Calculations on Th2NbO5 (I4/m) with DFT-r2SCAN yield a net magnetic moment μ of 0.00 μB/atom.
With DFT-r2SCAN, we obtain for Nb5AuBeSi (Fmmm) a formation energy from the elements of -0.32 eV/atom.
Calculations on Li5Pt3 (R-3m) with DFT-r2SCAN yield a formation energy from the elements of -0.53 eV/atom.
Calculations on Fe3CoPt2 (P-3m1) with DFT-PBE yield a highest magnetic moment on any atom of 2.95 μ_B, a saturation magnetisation μ_0M_s of 1.68 T, a modulus of the electron spin polarization P(EF) of 79 % and a FM stabilisation energy against the most favourable competing order of 27 meV per magnetic atom.
Calculations on NiCoPt2O6 (R3) with r2SCAN+U yield a theoretical density of 9.52 g/cm³ and a signed distance to the hull of all other phases (positive above) of 52 meV/atom.
Calculations on GdScAl2 (P4/mmm) with DFT-r2SCAN yield a formation energy from the elements of -0.43 eV/atom.
Calculations on α-TiO with DFT-PBE yield a K0 of 195 GPa.
With r2SCANh, we obtain for Pb2MgTeO6 (R3) a formation energy from the elements of -1.60 eV/atom.
With r2SCAN+U, we obtain for CuVF7 (C2/m) a theoretical density of 3.91 g/cm³.
With r2SCAN+rVV10, we obtain for beta-V2O5 (element: Li) an average lithium insertion voltage of 3.28 V and a Li intercalation capacity of 142 mAh/g.
Calculations on MoN (P-6m2) with DFT-PBEsol yield a theoretical density of 9.25 g/cm³ and a D(EF) of 0.49 per eV per atom. Measurements on MoN (hexagonal) find a density of 9.2 g/cm³ (298 K).
Calculations on SrMgHgSn (F-43m) with DFT-r2SCAN yield a mean atomic volume of 27.3 Å3/atom.
Calculations on CsAg2AuTe2 (C2/m) with DFT-r2SCAN yield a net magnetic moment μ of 0.00 μB/atom.
With r2SCAN+U, we obtain for LiCoPO4 (Cc) a mean atomic volume of 12.4 Å3/atom. Experimentally, LiCoPO4 (Pnma) has a volume of 10.11 Å³/atom (300 K, diffraction).
With r2SCAN+U, we obtain for NiSnF6 (R-3) a mean atomic volume of 12.9 Å3/atom. In the lab, it shows a volume of 13.18 Å³/atom (diffraction).
With r2SCAN+U, we obtain for FeCrF6 (P2_1/c) a highest magnetic moment on any atom of 4.08 μ_B, a saturation magnetisation μ_0M_s of 0.00 T and a FM stabilisation energy against the most favourable competing order of -59 meV per magnetic atom.